With PBEsol, we obtain for monoclinic ordered NiSi$_{0.25}$Ge$_{0.75}$ (space group Pm) a density of electronic states g(E) within roughly 0.2 eV on either side of the Fermi level of 0.268 states/eV per atom.
With PBEsol+U, we obtain for rhombohedral manganese(II) sulfide (space group R$\bar{3}$m) a max. atomic spin moment m$_s$ of 4.431 μB. When MnS (α, Fm-3m) is measured, the ordered moment is 5 μB (for Mn, low temperature, neutron diffraction).
Calculations on trigonal LAO (space group P3m1) with PBEsol yield a density of 5.436 g/cm³, a mean nearest-neighbor separation of 2.046 angstrom, an a-axis lattice constant of 3.531 angstrom, a c lattice constant of 6.052 angstrom and an average of the 4 shortest interatomic distances from the Al site of 1.974 angstrom. Experiment gives LaAlO3 (perovskite, R-3c) a density of 6.532 g/cm³ (from unit-cell volume).
Calculations on a sheet of C (+1.6% biaxial strain in its plane) with PBEsol (remark: doubtful) yield an E$_{vac}$ − E$_F$ of 4.45 eV.
With PBEsol, we obtain for hexagonal Co9 Mo1 (space group P$\bar{6}$m2) ((0001) in-plane biaxial strain of -1.6%) a density of electronic states g(E) within roughly 0.2 eV on either side of the Fermi level of 0.932 states/eV per atom, a spin polarisation in the vicinity of the Fermi level of -42.00 %, a max. atomic spin moment m$_s$ of 1.626 μB, an E$_{strained}$ − E$_{unstrained}$ of 8.432 meV atom⁻¹ and a direction-averaged in-plane stress σ$_{ip}$ (positive for tension) of -8.135 GPa.
With PBE, we obtain for orthorhombic Ag1 Mo1 (space group Cmmm) (+2% strain applied along the [001] axis) a mean atomic volume of 16.6 A^3/atom.
With r2SCAN, we obtain for cubic Bi1 Hg1 Li2 (space group F$\bar{4}$3m) (at the lattice parameters of Li$_2$AuBi) a mean nearest-neighbor separation of 2.919 angstrom and an average of the 8 shortest interatomic distances from the Hg site of 2.919 angstrom.
Calculations on orthorhombic Ba1 O6 Pb1 Zr2 (space group Pmm2) with PBEsol yield a shear modulus (VRH average) of 72.08 GPa, a VRH Young's modulus of 185.4 GPa, a Poisson's ratio (Hill) of 0.286, a polycrystalline longitudinal sound velocity of 5.830 km/s and a polycrystalline shear wave velocity of 3.191 km/s.
With PET-OMAD-S (machine-learned potential), we obtain for CuPt-ordered In$_{0.5}$Ga$_{0.5}$P ((0001) in-plane biaxial strain of -2%) an E$_{strained}$ − E$_{unstrained}$ of 8.294 meV atom⁻¹ and a direction-averaged in-plane stress σ$_{ip}$ (positive for tension) of -3.015 GPa.
Calculations on zinc-blende InP (space group F-43m) (-1.2% biaxial strain in the (001) plane) with r2SCAN0 yield a calculated E$_{gap}$ of 2.41 eV. In the lab, unstrained InP (F-43m) shows a band gap of 1.34 eV (298 K).
Calculations on Sc4AlN5 (space group C2/m) with PBE (remark: doubtful: the gap is so narrow that the bands may be inverted) yield a harmonic average of the effective mass of holes over crystal directions of 0.387 m0.
Calculations on a sheet of GaN with PBEsol yield a CBM effective mass of 0.24 m0.
Calculations on orthorhombic ordered Na$_{0.5}$Li$_{0.5}$MnS$_2$ (space group Pmm2) ((001) in-plane biaxial strain of +0.5%) with vdW-DF2 (remark: not the ground state) yield a total magnetic moment per atom of 0.99 Bohr magnetons per atom.
Calculations on trigonal ordered CuIn$_{0.5}$Ga$_{0.5}$O$_2$ (space group P$\bar{3}$m1) with PBEsol yield a mean atomic volume of 12.3 A^3/atom.
With r2SCAN, we obtain for tetragonal C1 N2 Nb2 V1 (space group I4mm) a total magnetic moment per atom of 0.31 Bohr magnetons per atom.
Calculations on L12 lanthanum tristannide (space group Pm$\bar{3}$m) with TPSS (remark: without LO-TO splitting) yield a highest Γ-point phonon frequency of 147 cm^-1.
Calculations on monoclinic O4 Ti1 V1 (space group Pc) ((010) in-plane biaxial strain of -1.5%) with PBEsol yield a density of electronic states g(E) within roughly 0.4 eV on either side of the Fermi level of 0.403 states/eV per atom, a max. atomic spin moment m$_s$ of 0.900 μB, an E$_{strained}$ − E$_{unstrained}$ of 3.848 meV atom⁻¹ and a direction-averaged in-plane stress σ$_{ip}$ (positive for tension) of -3.755 GPa.
With PET-OMat-S (machine-learned potential), we obtain for C40 vanadium disilicide an elastic stiffness coefficient c$_{44}$ of 120.7 GPa. Experimentally, it has a C44 of 135.7 GPa (experimental value quoted from Chu et al. 1996).
With r2SCAN, we obtain for NbTi2W3N6 (space group P3m1) (at 10 GPa) a volumetric change of -2.698 %.
Calculations on monoclinic Ge1 N4 Si2 (space group Pm) ((001) in-plane biaxial strain of +1%) with HSE06@PBE yield a calculated E$_{gap}$ of 4.82 eV.
With r2SCAN, we obtain for orthorhombic ordered GaP$_{0.25}$As$_{0.5}$Sb$_{0.25}$ (space group Pmm2) (remark: doubtful: it includes the strain energy of another functional's geometry) a heat of formation of -0.38 eV/atom.
With PBEsol, we obtain for trigonal Cu2 H6 Li1 (space group P321) (at the lattice parameters of LiAg$_2$H$_6$) a calculated E$_{gap}$ of 0.00 eV.
With EAM (force field), we obtain for Au3Cu (space group Pm-3m) a mean atomic volume of 15.7 A^3/atom. As measured, it has a volume of 15.76 Å³/atom (diffraction).
With PET-OMat-S (machine-learned potential), we obtain for KSbN2O8 (space group R-3) an elastic stiffness coefficient c$_{44}$ of 30.07 GPa, a Poisson's ratio (Hill) of 0.195, a polycrystalline longitudinal sound velocity of 4.884 km/s, a polycrystalline shear wave velocity of 3.008 km/s and a Debye temperature derived from elastic moduli of 427.8 K.